1. NaHO in P4/nmm: rev-vdW-DF2 atomic volume 10.8 Å^3/atom; vs experiment: NaHO (P21/m): volume = 10.98 Å³/atom (diffraction)
2. KUF6 in R-3: r2SCAN atomic volume 16.0 Å^3/atom